Calculations on MoNi₄ (I4/m) (+1.5% strain along the [110] axis, no transverse cell relaxation) with DFT-LDA yield a density of states within about 0.2 eV of the Fermi level of 1.029 states/eV per atom.
Measurements on CaMn2Sb2 (P-3m1) find an ordered moment of 2.8 μB (trigonal CaAl2Si2-type, for Mn, neutron diffraction). Calculations on CaMn₂Sb₂ (P3̄m1) with DFT (PBEsol) (remark: not the ground state) yield a density of states within about 0.2 eV of the Fermi level of 1.104 states/eV per atom, a spin polarisation near the Fermi level of -39.44 % and a largest spin moment on one atom of 2.955 μB.
Calculations on AlB2-type tantalum diboride with DFT (PBEsol) yield a density of states within about 0.2 eV of the Fermi level of 0.327 states/eV per atom and a mean Fermi velocity of 8.884 10⁵ m/s.
Calculations on CrCu₂GeSe₄ (I4̄2m) (+1.5% (001) biaxial strain) with DFT (r2SCAN) yield a density of states within about 0.2 eV of the Fermi level of 0.282 states/eV per atom, a spin polarisation near the Fermi level of 98.55 % and a largest spin moment on one atom of 3.741 μB.
With PBEsol+SOC, we obtain for Al₃CoNi₃Pt (P4mm) a density of states within about 0.2 eV of the Fermi level of 0.666 states/eV per atom.
With DFT (r2SCAN), we obtain for CuGaMn₂ (P4/mmm) a density of states within about 0.2 eV of the Fermi level of 0.471 states/eV per atom, a mean Fermi velocity of 5.470 10⁵ m/s, a spin polarisation near the Fermi level of -21.53 % and a largest spin moment on one atom of 3.686 μB.
Calculations on UPSe (P4/nmm) with DFT (r2SCAN) yield a density of states within about 0.2 eV of the Fermi level of 0.865 states/eV per atom, a spin polarisation near the Fermi level of 84.80 %, a shear modulus (Hill average) of 50.87 GPa, a Young's modulus (Hill average) of 127.5 GPa, an elastic constant C11 of 161.7 GPa and an elastic constant C12 of 51.88 GPa.
With BEEF-vdW, we obtain for Nb2SSeTe2 (P3m1) a density of states within about 0.2 eV of the Fermi level of 1.068 states/eV per atom.
Calculations on Zr3NbTi2Ge4 (Amm2) with DFT (PBEsol) yield a density of states within about 0.2 eV of the Fermi level of 0.835 states/eV per atom.
Calculations on BaGe₂Ni (Cmcm) (keeping the CaNiGe₂ lattice) with r2SCAN+rVV10 yield a density of states within about 0.2 eV of the Fermi level of 0.524 states/eV per atom.
Calculations on Al₅AsN₂P₂ (I4̄m2) with vdW-DF3-opt1 yield a density of states within about 0.2 eV of the Fermi level of 0.067 states/eV per atom.
When FeV (Pm-3m) is measured, the ordered moment is 0.9 μB (for Fe, ordered alloy, sublattice average, slight atomic disorder, neutron diffraction). With DFT (PBEsol), we obtain for FeV (Imma) a density of states within about 0.2 eV of the Fermi level of 1.168 states/eV per atom, a mean Fermi velocity of 2.524 10⁵ m/s, a spin polarisation near the Fermi level of 27.95 % and a largest spin moment on one atom of 1.048 μB.
Calculations on T′-lanthanum cuprate with LDA+U (remark: doubtful: the average over energy may be far from the value at the Fermi level itself, and can even change the other way) yield a density of states within about 0.2 eV of the Fermi level of 0.316 states/eV per atom.
With DFT (PBEsol), we obtain for Au₅Co₄In (P4/mmm) a density of states within about 0.2 eV of the Fermi level of 1.183 states/eV per atom, a spin polarisation near the Fermi level of -71.17 % and a largest spin moment on one atom of 1.703 μB.
With DFT (PBEsol), we obtain for Ni₂Pd₃ (C2/c) (non-spin-polarized) a density of states within about 0.2 eV of the Fermi level of 2.665 states/eV per atom and an energy relative to the ferromagnetic start of 90.02 meV per Ni atom.
With DFT (PBEsol), we obtain for MoNi₈ (I4/mmm) a density of states within about 0.2 eV of the Fermi level of 1.255 states/eV per atom.
As measured, Fe3Ga (Fm-3m) has an ordered moment of 2.5 μB (for Fe). Calculations on D03 Fe₃Ga with v2-sregTM yield a density of states within about 0.2 eV of the Fermi level of 0.932 states/eV per atom, a mean Fermi velocity of 2.660 10⁵ m/s, a spin polarisation near the Fermi level of -46.28 % and a largest spin moment on one atom of 2.330 μB.
With DFT (r2SCAN), we obtain for Y3Ge7 (Cmmm) a density of states within about 0.2 eV of the Fermi level of 0.362 states/eV per atom.
With v2-sregTM, we obtain for Ga5NAs3Sb (Cm) (on the lattice of In5NAs3Sb) (remark: doubtful: a control may not isolate what it is meant to, or may not be quite as described) a density of states within about 0.2 eV of the Fermi level of 0.164 states/eV per atom.
With WC, we obtain for barium titanium sulfide (Pm3̄m) a density of states within about 0.2 eV of the Fermi level of 0.266 states/eV per atom.
When TiAu (orthorhombic Pmma) at ambient pressure is measured, the ordered moment is 0.15 μB (for Ti, neutron diffraction). With LDA (VWN), we obtain for B2 TiAu (Pm-3m) (at 7.5 GPa) a density of states within about 0.2 eV of the Fermi level of 1.735 states/eV per atom, a mean Fermi velocity of 2.670 10⁵ m/s and a largest spin moment on one atom of 0.001 μB.
With HSE06+D3(BJ), we obtain for GaSb₂Se (R3m) a density of states within about 0.2 eV of the Fermi level of 0.319 states/eV per atom and a mean Fermi velocity of 6.333 10⁵ m/s.
Calculations on MgCuSSe (R3m) with r2SCAN+SOC yield a density of states within about 0.2 eV of the Fermi level of 0.613 states/eV per atom.
With DFT (r2SCAN), we obtain for CrN₄Ti₄ (I4/m) a density of states within about 0.2 eV of the Fermi level of 0.396 states/eV per atom, a spin polarisation near the Fermi level of -20.90 % and a largest spin moment on one atom of 2.026 μB.
Calculations on TiNb2Ga3 (Cmmm) (on the lattice of TiV2Ga3) with DFT (r2SCAN) yield a density of states within about 0.2 eV of the Fermi level of 0.331 states/eV per atom, a shear modulus (Hill average) of 84.62 GPa, a Young's modulus (Hill average) of 226.8 GPa, a Poisson's ratio (Hill average) of 0.340, a longitudinal speed of sound in a polycrystal of 6.370 km/s and a transverse speed of sound in a polycrystal of 3.137 km/s.
Calculations on Ta4Nb2C3 (P3m1) with r2SCAN+rVV10 yield a density of states within about 0.2 eV of the Fermi level of 0.239 states/eV per atom.
With hybrid DFT (HSE06), we obtain for Hf₃S₅Te (P3m1) a density of states within about 0.2 eV of the Fermi level of 0.148 states/eV per atom.
Calculations on CoPtRhTa (Pmmm) (+0.5% strain applied along the [001] axis) with DFT-LDA yield a density of states within about 0.2 eV of the Fermi level of 0.739 states/eV per atom, a mean Fermi velocity of 2.896 10⁵ m/s, a spin polarisation near the Fermi level of -1.27 %, a largest spin moment on one atom of 0.208 μB, an energy relative to the unstrained cell of 0.293 meV/atom and a uniaxial stress, positive in tension of 1.569 GPa.
Calculations on Au₂CuGe₄ (R3̄m) with WC yield a density of states within about 0.2 eV of the Fermi level of 0.402 states/eV per atom.
Calculations on D019 Ti3Sn (P63/mmc) (+1% biaxial strain in the (0001) plane) with DFT (r2SCAN) (remark: doubtful: the average over energy may be far from the value at the Fermi level itself, and can even change the other way) yield a density of states within about 0.2 eV of the Fermi level of 1.041 states/eV per atom.
Calculations on TiMoRu2 (P4/mmm) (+0.8% biaxial strain in the (100) plane) with TPSS (remark: doubtful: the average over energy may be far from the value at the Fermi level itself, and can even change the other way) yield a density of states within about 0.2 eV of the Fermi level of 0.754 states/eV per atom.
Calculations on C₂CoTi (P4/nmm) with DFT-LDA yield a density of states within about 0.2 eV of the Fermi level of 0.567 states/eV per atom.